First-principles data

Task: estimate the HSE03 result for VAu4 (I4/mmm) (+3% biaxial strain in the (001) plane).
Answer: calculated band gap 0.00 eV

Q: What does r2SCAN give for Sc3O (R-3c)?
A: The lattice constant a is 5.641 Å, the lattice constant c is 15.48 Å, the density is 3.524 g/cm³ and the mean distance to the nearest neighbour is 2.243 Å.

Q: What does r2SCAN give for As2IrRuSr (#119) (in the unit cell of BaRuIrAs2)?
A: The resistivity times mean free path, ρλ (along c) is 34.92 10⁻¹⁶ Ω m².

Q: What does r²SCAN+D3(BJ) give for As3C2Cu (#63)?
A: The density of states within about 0.4 eV of the Fermi level is 0.306 states/eV per atom.

In experiments on unstrained Fe0.5Ni0.5 (alloy, Fm-3m), the saturation moment per atom is 1.56 μB (single crystal, 300 K, disordered, volume magnetization).
Q: What does optPBE-vdW give for L10 FeNi (+3% [100] uniaxial strain)?
A: The magnetic moment is 1.63 μB per atom.

Q: What does r2SCAN give for AlB2N3 (#186) (8 GPa)?
A: The change in volume is -2.563 %.

Task: estimate the r2SCAN result for Cu4PdSb (#216) (4 GPa).
Answer: lowest optical phonon at the zone centre (negative if imaginary) 47.53 cm⁻¹

Q: What does MACE-MPA-0 (machine-learned potential) give for CaGa2O4 (P21/m) (remark: without LO-TO splitting)?
A: The highest zone-center phonon is 613 cm⁻¹.

Task: estimate the HSE06 result for ordered LiSn0.5Ge0.5Te2 (#42).
Answer: calculated smallest direct gap 0.934 eV

Q: What does HSE06 give for AlF9Sc2 (#164)?
A: The volume is 14.8 Å³ per atom.

Q: What does PET-MAD-S 1.6 (machine-learned potential) give for PbSeSn2Te3Zn (#38)?
A: The shear modulus (Hill average) is 12.93 GPa, the Young's modulus (Hill average) is 33.26 GPa, the highest zone-centre vibration of the computed cell is 153.6 cm⁻¹, the energy of mixing from Pb3ZnSeTe3 and Sn3ZnSeTe3 in the Amm2 structure is -2.083 meV/atom, the Poisson's ratio (Hill average) is 0.286 and the longitudinal speed of sound in a polycrystal is 2.615 km/s.

Task: estimate the PET-OMAD-S (machine-learned potential) result for Au2CaGa2Sc (#164).
Answer: elastic constant C44 27.48 GPa, Poisson's ratio (Hill average) 0.277, longitudinal speed of sound in a polycrystal 3.769 km/s, transverse speed of sound in a polycrystal 2.092 km/s and elastic Debye temperature 256.7 K

Task: estimate the PBEsol result for TiNbAu (P-3m1).
Answer: density of states within about 0.2 eV of the Fermi level 0.723 states/eV per atom, shear modulus (Hill average) 61.72 GPa, Young's modulus (Hill average) 165.6 GPa, elastic constant C11 274.4 GPa, elastic constant C12 151.0 GPa and elastic constant C13 110.2 GPa

Q: What does HSE06 give for AsCuN2 (#122) (in the unit cell of CuPN2)?
A: The calculated smallest direct gap is 2.662 eV.

Task: estimate the r2SCAN result for In2SSeTe (#8).
Answer: lowest optical phonon at the zone centre (negative if imaginary) 34.47 cm⁻¹, mean lattice thermal conductivity at 300 K 2.545 W/(m K) and mean lattice thermal conductivity at 300 K with a single isotope of each element 2.567 W/(m K)

Task: estimate the PBEsol result for CaCu2Pb2Sc (#164) (+1% biaxial strain parallel to (0001)) (remark: without LO-TO splitting).
Answer: highest zone-center phonon 217 cm⁻¹

Q: What does PBEsol give for CaV2O6 (C2/m)?
A: The mean electronic relative permittivity is 3.821 and the long-wavelength refractive index (mean over directions) is 1.955.

Experimentally, Cu2HgS4Sn (I-42m) has an optical gap of 0.9 eV (at an unstated temperature).
Q: What does LAK give for stannite Cu2HgS4Sn?
A: The calculated band gap is 0.19 eV.

Task: estimate the LDA result for YCuTl5 (P4/mmm) (remark: doubtful: it includes the strain energy of another functional's geometry).
Answer: formation energy -0.10 eV per atom

Task: estimate the r²SCAN+rVV10+SOC result for AgAsSc2Se2 (#119).
Answer: volume 27.4 Å³ per atom

Q: What does r2SCAN give for In5N2P3 (#160)?
A: The volume is 21.4 Å³ per atom.

Q: What does HSE06+D3(BJ) give for S3Se3SiSn2 (#156)?
A: The bulk modulus is 44 GPa.

Task: estimate the PBEsol result for LiPbSb (#216).
Answer: lowest optical phonon at the zone centre (negative if imaginary) 103.8 cm⁻¹

Q: What does r2SCAN give for TaCu2Ga3 (P4/mmm)?
A: The volume is 14.4 Å³ per atom.

Q: What does PBEsol give for AsCuTe (#31)?
A: The longitudinal speed of sound in a polycrystal is 3.925 km/s, the transverse speed of sound in a polycrystal is 1.795 km/s and the elastic Debye temperature is 219.9 K.

Q: What does MACE-MPA-0 (machine-learned potential) give for Hf2NSe (R3m)?
A: The lowest optical phonon at the zone centre (negative if imaginary) is 102.1 cm⁻¹.

Q: What does PET-OMAD-S (machine-learned potential) give for TaW2B6 (R-3m) (-1% uniaxial strain along [11-20])?
A: The lowest optical phonon at the zone centre (negative if imaginary) is 88.69 cm⁻¹.

Q: What does HSE06 give for IrRbTe2 (#164)?
A: The electron effective mass is 0.29 electron masses.

Q: What does mBEEF give for ordered Sn0.125Si0.875 (#160)?
A: The calculated band gap is 0.32 eV.

Q: What does PBEsol give for AsCaN (#11)?
A: The shear modulus (Hill average) is 35.34 GPa, the Young's modulus (Hill average) is 89.87 GPa, the Poisson's ratio (Hill average) is 0.272, the longitudinal speed of sound in a polycrystal is 5.323 km/s, the transverse speed of sound in a polycrystal is 2.982 km/s and the elastic Debye temperature is 377.3 K.

Task: estimate the SevenNet-l3i5 (machine-learned potential) result for Co2FeGa2In2 (#69).
Answer: formation energy -0.03 eV per atom

Q: What does r2SCAN give for LaScZn2 (#225)?
A: The calculated band gap is 0.00 eV.